Simulation summary

crystal, space group, system, method, remark, result, experimental value
SnGeO4, P2/c, -2% biaxial strain in the (001) plane, HSE06@PBE, -, theoretical smallest direct gap 3.110 eV, -
α-SnO, -, "biaxial ε∥ = +1%, (001) plane", DFT (LDA), without LO-TO splitting, top optical phonon 456 cm-1, -
NaBS2, Pmc21, -, DFT (PBE), -, lattice constant a 3.204 Å; lattice constant b 4.404 Å; lattice constant c 12.59 Å; density 1.831 g/cm³; mean distance to the nearest neighbour 2.054 Å, -
3C-SiC, -, +2.4% uniaxial strain parallel to [001], GFN1-xTB (tight binding), doubtful, hole mass (harmonic mean over directions) 0.771 m_e, "unstrained SiC (3C, F-43m): hole mass = 0.45 m_e"
Fe3Pt6Ni2Ag, C2/m, "(010) biaxial strain, ε∥ = +2.4%, ε⊥ = 0", DFT (PBE), -, theoretical band gap 0.0 eV, -
cobalt pentlandite (Co9S8), -, -3% uniaxial strain parallel to [001], DFT (r2SCAN), -, density 5.776 g/cm³; mean distance to the nearest neighbour 2.113 Å; shortest distance from Co to its first shell of neighbours 2.070 Å; longest distance from Co to its first shell of neighbours 2.462 Å; mean transverse strain 0.861 %, "unstrained Co9S8 (pentlandite, Fm-3m): density = 5.34 g/cm³ (X-ray cell)"
rhombohedral BiFeO3, -, "(0001) biaxial strain, ε∥ = +1.5%, ε⊥ = 0", DFT (PBE), doubtful, mean electron mass 7.54 m_e, -
YGaO3, C2/m, -, DFT (r2SCAN), doubtful, hole mass (harmonic mean over directions) 2.013 m_e, -
HfSeTe, P3m1, -1.5% uniaxial strain parallel to [1-100], PBE+D3(BJ), -, lattice constant a 3.752 Å; lattice constant c 6.393 Å; density 8.132 g/cm³; mean distance to the nearest neighbour 2.723 Å; shortest distance from Te to its first shell of neighbours 2.870 Å; longest distance from Te to its first shell of neighbours 2.881 Å, -
In2Ga3AlAs6, P1, "biaxial ε∥ = +2.4%, (001) plane", DFT (r2SCAN), -, "hole mass (harmonic mean over directions) 0.109 m_e; energy relative to the unstrained cell 12.67 meV/atom; mean in-plane stress, positive in tension 3.389 GPa", -
TiTaNbRu3, Pmm2, "(001) biaxial strain, ε∥ = -2.25%, ε⊥ = 0", DFT (PBEsol), -, mean distance to the nearest neighbour 2.615 Å; shortest distance from Ta to its first shell of neighbours 2.606 Å; longest distance from Ta to its first shell of neighbours 3.266 Å, -
NiGe, Pm-3m, -, DFT (PBE), -, density 8.265 g/cm³; mean distance to the nearest neighbour 2.578 Å; lattice constant a 2.977 Å; mean distance from the Ge site to its 8 nearest neighbours 2.578 Å, -
FeMnPdNi, Pmmm, -, PET-OMat-S (machine-learned potential), -, volume 13 Å³/atom, -
B1 CsF, -, "biaxial ε∥ = +2%, (001) plane", DFT (r2SCAN), -, theoretical smallest direct gap 6.108 eV, -
BaCuMnF7, C2/c, -, PBE+U, -, volume 14 Å³/atom, -
Li2RhGa, F-43m, -, optB88-vdW, -, lowest optical phonon at the zone centre (negative if imaginary) 172.5 cm⁻¹, -
cubic double perovskite Ba2CaMoO6, -, "biaxial ε∥ = +1.5%, (001) plane", PET-OMat-S (machine-learned potential), -, volume 16 Å³/atom, unstrained Ba2CaMoO6 (Fm-3m): volume = 14.71 Å³/atom (diffraction)
GeSSe, -, "nanosheet, under an in-plane biaxial strain of +2%", PBE+D3(BJ), -, theoretical band gap 0.2 eV, -
TaNb3CO3, R3m, -, DFT (PBEsol), doubtful: it includes the strain energy of another functional's geometry, energy of formation -1.4 eV/atom, -
Pd3Ta, I4/mmm, on the lattice of Pd3Cu, DFT (PBEsol), without LO-TO splitting, top optical phonon 251 cm-1, -
Pb2LaVO6, Pmm2, -, DFT (PBEsol), -, volume 16 Å³/atom, -
SiSn, C2/c, -0.5% biaxial strain in the (001) plane, DFT (r2SCAN), -, volume 27 Å³/atom, -
CaMg4Y, P-6m2, "biaxial ε∥ = -1.6%, (0001) plane", DFT (PBEsol), -, strain normal to the (0001) plane 0.921 %, -
HfW2Ta3N6, Pmm2, -, rev-vdW-DF2, doubtful: it includes the strain energy of another functional's geometry, energy of formation -0.9 eV/atom, -